Within PBE, NaBa$_{2}$Ta$_{3}$O$_{10}$ [P4/mmm] is found to have a hole eff. mass (directional harmonic avg.) of 1.676 m0.
Within PBE, MoReP$_{2}$Cl$_{2}$ [Cm] (-3% biaxial strain in the (100) plane) is found to have an average DOS within approximately ±0.2 eV of the Fermi level of 0.485 states/eV per atom.
CuFeSe$_{2}$ [P3m1] (+1.5% biaxial strain in the (0001) plane) was studied in PET-OMat-S (machine-learned potential), where its volume equals 22 A^3/atom. As measured, unstrained CuFeSe2 (P-42c) has a volume of 21.12 Å³/atom (diffraction).
Within r2SCAN, WMoO$_{6}$ [Imma] (at 2 GPa) is found to have a volume of 14 A^3/atom.
Within r2SCAN, Ta$_{6}$GeSi [Pm$\bar{3}$] (-1% biaxial strain in the (001) plane) is found to have an average DOS within approximately ±0.2 eV of the Fermi level of 0.956 states/eV per atom, a ΔE vs. the undeformed cell of 3.671 meV per atom and a ⟨σ$_{∥}$⟩ (tension positive) of -3.857 GPa.
ZrTi$_{3}$S$_{8}$ [C222] was studied in r2SCAN, where its average DOS within approximately ±0.4 eV of the Fermi level equals 0.128 states/eV per atom.
RuCoSi4 [R-3m] (at 4 GPa) was studied in PET-OMat-S (machine-learned potential), where its volume equals 14 A^3/atom.
Within PET-OMat-S (machine-learned potential), Pb3SeTe2 [C2/m] is found to have an E$_{form}$ of -0.5 eV per atom.
PbZnSnSe$_{4}$ [I$\bar{4}$] was studied in r2SCAN, where its mass per unit volume equals 5.327 g/cm3, its mean NN distance equals 2.565 Å, its unit cell dimension a equals 5.682 Å, its c-axis lattice parameter equals 13.65 Å and its mean bond length between the Sn site and its 4 nearest neighbours equals 2.556 Å.
Se [P3121] (+1.5% biaxial strain in the (0001) plane) was studied in r²SCAN+rVV10 (remark: without LO-TO splitting), where its ω$_{max}$(Γ) equals 235 cm⁻¹. In the lab, unstrained Se (trigonal selenium, P3121) shows a highest zone-centre phonon of 237 cm⁻¹ (single crystal, A1, Raman).
InGa$_{3}$O$_{6}$ [R32] was studied in GFN1-xTB (tight binding), where its energy relative to the ordered R3 structure equals 20.65 meV per atom.
Within r2SCAN, Ni$_{2}$Cu$_{3}$Al$_{3}$ [P4mm] is found to have an average DOS within approximately ±0.2 eV of the Fermi level of 0.379 states/eV per atom.
Within PBEsol, In$_{2}$GaAlS$_{6}$ [P$\bar{6}$m2] (at 1 GPa) is found to have a m$_{e}$* of 0.10 m0.
YPd2B2C [I4/mmm] was studied in LAK, where its average DOS within approximately ±0.2 eV of the Fermi level equals 0.422 states/eV per atom.
monoclinic NbTe2 [C2/m] (at 6 GPa) was studied in PBE+D3(BJ), where its longest Te–X distance (X = first-shell neighbor) equals 2.836 Å and its volume change equals -8.354 %.
Within r²SCAN+SOC, In4P2AsSb [R3m] is found to have a C$_{44}$ of 24.71 GPa, a ν$_{VRH}$ of 0.289, a Vickers hardness predicted by an empirical model of 4.227 GPa, a polycrystalline longitudinal sound velocity of 4.262 km s⁻¹, an isotropic aggregate V$_{S}$ of 2.321 km s⁻¹ and a Θ$_{D}$ (elastic) of 251.8 K.